Simulation summary

r2SCAN+rVV10 predicts that In4GeS4 in Pa-3 has a ΔH_f of -0.64 eV/atom. r²SCAN gives rhombohedral Ca3Al2O6 (tricalcium aluminate) in No. 161 a volume per atom of 13.5 A^3/atom. In the lab, Ca3Al2O6 (Pm-3m) shows a volume of 13.43 Å³/atom (diffraction). HSE gives CaGa2O4 in P21/c a ΔH_f of -2.32 eV/atom. r²SCAN gives the (201) orthorhombic HfCoGe surface in No. 62 a vacuum work function of 4.04 eV. LDA gives the (010) surface plane of orthorhombic ScGe2 (scandium digermanide) in No. 63 a vacuum work function of 4.93 eV. GGA-PBEsol predicts that hexagonal AgCd7 in No. 187 has a calculated density of 9.36 g/cm³, an energy above the lowest-energy combination of other phases of 5 meV/atom and a DOS at E_F of 0.23 per eV per atom. r2SCAN+rVV10 predicts that monoclinic Cu2Ga2TeSe3 in No. 5 has a calculated density of 5.74 g/cm³, an energy above the lowest-energy combination of other phases of 14 meV/atom and a crystal binding energy relative to isolated atoms of 3.60 eV/atom. vdW-DF-cx predicts that trigonal Sb3Te2Se in No. 164 has a calculated density of 6.43 g/cm³, an energy above the lowest-energy combination of other phases of 4 meV/atom and a DOS at E_F of 0.02 per eV per atom.